Zr2Au (I4/mmm): calculated and measured properties

Lattice constant c
- calculated, r2SCAN meta-GGA: 11.68 Å
- calculated, DFT (PBE): 11.68 Å
- calculated, DFT-LDA: 11.43 Å
- calculated, DFT (PBEsol): 11.53 Å
- lab: 11.5 Å (diffraction)
- lab: 11.6 Å (C11b)

Volume
- calculated, RPBE: 21.77 Å³/atom
- calculated, r2SCAN meta-GGA: 21.14 Å³/atom
- calculated, revTPSS: 20.71 Å³/atom
- calculated, DFT (PBE): 21.31 Å³/atom
- calculated, PET-OMat-S (machine-learned potential): 21.27 Å³/atom
- calculated, SevenNet-l3i5 (machine-learned potential): 21.46 Å³/atom
- calculated, r2SCAN+rVV10: 20.91 Å³/atom
- calculated, MACE-MPA-0 (machine-learned potential): 21.1 Å³/atom
- calculated, SevenNet-0 (machine-learned potential): 21.44 Å³/atom
- calculated, DFT-LDA: 20.06 Å³/atom
- calculated, PET-OMAD-S (machine-learned potential): 20.47 Å³/atom
- calculated, DFT (PBEsol): 20.49 Å³/atom
- lab: 20.52 Å³/atom (diffraction)

Lattice constant a
- calculated, DFT (PBEsol): 3.265 Å
- calculated, r2SCAN meta-GGA: 3.296 Å
- calculated, DFT (PBE): 3.309 Å
- calculated, DFT-LDA: 3.246 Å
- lab: 3.28 Å (C11b)
- lab: 3.272 Å (diffraction)